Computed values

With HSE06, we obtain for Cs2GeF2Br4 (I4/mmm) a ΔH_f of -1.78 eV atom⁻¹.
Calculations on Hf2NbIr9 (P-3m1) with r2SCAN yield an electronic DOS in a window of about ±0.4 eV centered on the Fermi energy of 0.541 states/eV per atom, an arithmetic mean of the Voigt and Reuss shear moduli of 188.9 GPa, an isotropic Young's modulus in the Voigt–Reuss–Hill (VRH) scheme of 471.8 GPa, an alloy formation enthalpy from the Pm-3m parent compounds NbIr3 and HfIr3 of -13.77 meV/atom, a ν_VRH of 0.249 and a longitudinal wave velocity of the polycrystalline aggregate of 5.326 km/s.
Calculations on a (100)-oriented surface of intermetallic BaCaPt (P4/nmm) (11.8 Å film) with r2SCAN yield a vacuum work function of 2.62 eV.
Calculations on a lanthanum-on-niobium substitution in 2H-NbS2 (1 in 8) with r2SCAN+D3(BJ) yield an electronic DOS in a window of about ±0.4 eV centered on the Fermi energy of 0.543 states/eV per atom.
With WC, we obtain for a nitrogen-on-oxygen substitution (site 4 of 4) in MgO8Cl2 (P2_1/c) (1 in 32) (remark: doubtful: it includes the strain energy of another functional's geometry) a substitution energy E_sub of 4.05 eV.
With SevenNet-l3i5 (machine-learned potential), we obtain for a neutral aluminum vacancy defect (site 1 of 3) in intermetallic Ba2Ag3Al4Sn (P-4m2) (30-atom cell, from the pure elements) an E_f of 0.90 eV.
With AM05, we obtain for a neutral Se vacancy in a sheet of Ta5Se2 (28-atom cell) an electronic DOS in a window of about ±0.4 eV centered on the Fermi energy of 0.643 states/eV per atom.
Calculations on the (001) surface of ScIrO4 (P21/c) (10.5 Å film) with r2SCAN+rVV10 yield a vacuum work function of 5.68 eV.
With r2SCAN+rVV10, we obtain for a (010)-oriented surface of mercury zinc selenide HgZnSe2 (Cm) (8.3 Å film) a conduction band minimum below the vacuum level of 4.41 eV.
With HSE06, we obtain for a zirconium-on-scandium substitution (5-fold site) in scandium aluminum oxide Sc3AlO6 (C2/m) (1 in 12) a length of lattice vector a of 9.161 Å, a unit cell dimension b of 5.348 Å, a lattice parameter c of 5.112 Å, a mean dopant-site bond length (CN = 5) of 2.214 Å and a relative change in volume per atom of 0.529 %.
Calculations on sinoite (Si2N2O) with r2SCAN yield a length of lattice vector a of 8.885 Å, a unit cell dimension b of 5.501 Å and a lattice parameter c of 4.856 Å. In experiments on it, a = 8.872, b = 5.492, c = 4.849 Å (diffraction, on the paper's own axes).
With r2SCAN+SOC, we obtain for a tin-on-gold substitution in intermetallic TiAu4 (C2/m) (1 in 24) (remark: doubtful: it includes the strain energy of another functional's geometry) a substitution energy E_sub of 1.37 eV.
With HSE06, we obtain for a gallium-on-tin substitution (next to 1 Si and 3 Sn) in Si7Ge3Sn4 (P1) (1 in 8) a calculated E_gap (HOMO-LUMO) of 0.000 eV.
With MACE-MPA-0 (machine-learned potential), we obtain for Ta3Zr3GaBi2 (P-62m) an arithmetic mean of the Voigt and Reuss shear moduli of 49.29 GPa, an isotropic Young's modulus in the Voigt–Reuss–Hill (VRH) scheme of 129.2 GPa, a single-crystal elastic constant C11 of 179.1 GPa, a single-crystal elastic constant C12 of 108.3 GPa, a single-crystal elastic constant C13 of 83.98 GPa and a single-crystal elastic constant C33 of 134.1 GPa.
With r2SCAN, we obtain for a neutral aluminum-on-arsenic antisite defect (site 3 of 6) in In4Al3PAs6 (R3m) (42-atom cell) (remark: doubtful: the moment doesn't fit the electron count, so bands are partly filled on this k-mesh) a net spin magnetization integrated over the cell of 0.667 Bohr magnetons and a largest single-site spin moment (m_max) of 0.095 Bohr magnetons.
Calculations on NaPS3 (P21/m) with HSE06 yield a length of lattice vector a of 6.886 Å, a unit cell dimension b of 8.039 Å and a lattice parameter c of 9.134 Å.
Calculations on W2NiB2 (Immm) with HSE06 yield an electronic DOS in a window of about ±0.4 eV centered on the Fermi energy of 0.224 states/eV per atom.
With HISS, we obtain for a tellurium-on-phosphorus substitution (site 2 of 3) in In6N2P3Sb (Pm) (1 in 6) an electronic DOS in a window of about ±0.4 eV centered on the Fermi energy of 0.107 states/eV per atom.
With r2SCAN, we obtain for a nitrogen-on-boron substitution (site 2 of 2) in rhombohedral MoB2 (1 in 16) a length of lattice vector a of 2.973 Å, a lattice parameter c of 21.41 Å, a mean dopant-site bond length (CN = 3) of 1.672 Å and a relative change in volume per atom of -0.141 %.
Calculations on a cadmium-on-indium substitution in intermetallic LaZnIn (P6_3mc) (1 in 8) with r2SCAN yield an electronic DOS in a window of about ±0.4 eV centered on the Fermi energy of 0.524 states/eV per atom.
With MACE-MPA-0 (machine-learned potential), we obtain for intermetallic Fe3PtNi2 (Cmmm) (remark: without LO-TO splitting) a highest Γ-point phonon frequency of 239 cm-1.
With HSE06, we obtain for a freestanding sheet of hafnium zirconium selenide Hf2ZrSe6 an IP of 6.15 eV.
With SevenNet-l3i5 (machine-learned potential), we obtain for Hg2Zn3Te5 (Cm) (remark: without LO-TO splitting) a highest Γ-point phonon frequency of 170 cm-1.
With PBEsol, we obtain for a neutral Ga vacancy (site 3 of 4) in Ga4Al2N5P (Cm) (36-atom cell) a largest single-site spin moment (m_max) of 0.248 Bohr magnetons.